According to PW91, a (10-10) film of CuNiTe2 (about 7 Å thick) has a work function Φ of 4.75 eV.
At the vdW-DF-cx level, an Al3CuNiCo(010) slab [Amm2, No. 38] (d_slab = 6.1 Å) shows a work function Φ of 4.61 eV.
According to PBE, a NbTiC2(11-20) slab [R-3m, No. 166] (d_slab = 6.2 Å) has a work function Φ of 3.92 eV.
According to r²SCAN, a rock-salt zirconium nitride(001) slab (d_slab = 15.9 Å) (remark: doubtful: the k-mesh, or the interpolation on it, may be too coarse) has a work function Φ of 2.10 eV. In experiments on ZrN (Fm-3m), the work function is 3.9 eV.
According to HSE06, a sodium bismuthide(110) slab [Fm-3m, No. 225] (d_slab = 8.1 Å) (remark: doubtful) has a work function Φ of 3.64 eV.
According to r²SCAN, the (001) surface of Ti2Pd3 [Cmcm] (6.8 Å film) (remark: doubtful: the cells may differ in a second way, such as a distortion that only some of them made, so their differences needn't come from the stated change) has a work function Φ of 4.28 eV.
At the PBEsol level, the (10-10) surface of Ag3In [P-3m1] (10.4 Å film) shows a work function Φ of 4.24 eV.
According to LDA, a PbGe2C(11-20) slab [P-6m2, No. 187] (d_slab = 3.9 Å) has a work function Φ of 4.47 eV.
At the PBEsol level, a Mo3WN4(11-20) slab [P-6m2, No. 187] (d_slab = 7.1 Å) shows a work function Φ of 4.40 eV.
According to r²SCAN, the (001) surface of RuO2 [P42/mnm] (4.6 Å film) has a work function Φ of 4.48 eV. As measured, RuO2 (P42/mnm) has a work function of 5.1 eV.
According to PBEsol, a (111) film of Cu (about 8 Å thick, with Fe for the outermost Cu) has a work function Φ of 5.27 eV.
According to PBE, a film with its surfaces parallel to the (111) planes of ScMg3 (approximately 8 Å thick) has a work function Φ of 3.75 eV.
According to WC, a SrBaSi4(100) slab [I-4m2, No. 119] (d_slab = 6.7 Å) has a work function Φ of 2.80 eV.
At the PBE level, a film with its surfaces parallel to the (10-10) planes of titanium (approx. thickness 14 Å, Ta instead of the outermost Ti) shows a work function Φ of 3.88 eV.
At the PBE level, a TiHfGe2Si2(110) slab [F222, No. 22] (d_slab = 8.7 Å) shows a work function Φ of 4.01 eV.
At the PBEsol level, the (110) surface of alpha-WB [I41/amd] (6.6 Å film) shows a work function Φ of 4.71 eV.
At the PBEsol level, the (110) surface of TiMnZnPb [Pmm2] (9.4 Å film) (remark: doubtful) shows a work function Φ of 4.11 eV.
According to LDA, Sb substituting for Te (next to 1 Nb and 2 W) in a sheet of NbWTe4 (under +3% of biaxial strain in its plane, 1 in 24) has a work function Φ of 5.24 eV.
According to LDA, a two-dimensional (2D) nanosheet of rhombohedral germanium selenide (3 monolayers) (remark: doubtful) has a work function Φ of 5.01 eV. In experiments on GeSe (Pnma), the work function is 5.27 eV (photoemission).
According to r2SCAN+D3(BJ), a sheet of TaSSe [P21/m] (2 layers) has a work function Φ of 4.98 eV.
According to PBEsol, a Mo6W(11-20) slab [R-3, No. 148] (d_slab = 11.7 Å) has a work function Φ of 4.31 eV.
At the PBE level, a lanthanum aluminum germanide(110) slab [I41md, No. 109] (d_slab = 7.7 Å) shows a work function Φ of 3.56 eV.
At the LDA level, a film with its surfaces parallel to the (001) planes of indium phosphide (approx. thickness 14 Å, Ga instead of the outermost In) shows a work function Φ of 5.22 eV.
At the PBE level, a NiCoHfSi2(100) slab [I-4m2, No. 119] (d_slab = 7.4 Å) shows a work function Φ of 4.19 eV.
At the rev-vdW-DF2 level, a (001) film of VC (about 8 Å thick) shows a work function Φ of 4.57 eV.
According to PBE, the (0001) surface of MgAl2 [P-3m1] (21.5 Å film) has a work function Φ of 4.03 eV.
According to PBE, the (100) surface of NbSiAs [P4/nmm] (5.2 Å film) has a work function Φ of 4.36 eV.
At the r²SCAN level, a Pt2ThSi2(100) slab [P4/nmm, No. 129] (d_slab = 4.3 Å) shows a work function Φ of 4.31 eV.
According to PBE, the (111) surface of L12 Ni3Mn [Pm-3m] (8.1 Å film) has a work function Φ of 4.81 eV.
At the PBEsol level, the (110) surface of Sc2ZnAl [Fm-3m] (7.1 Å film) shows a work function Φ of 4.00 eV.
According to r²SCAN, a GaCo2As(001) slab [P21, No. 4] (d_slab = 9.4 Å) has a work function Φ of 4.54 eV.
At the PBEsol level, a TiHfSi2(010) slab [P21/m, No. 11] (d_slab = 5.5 Å) shows a work function Φ of 4.04 eV.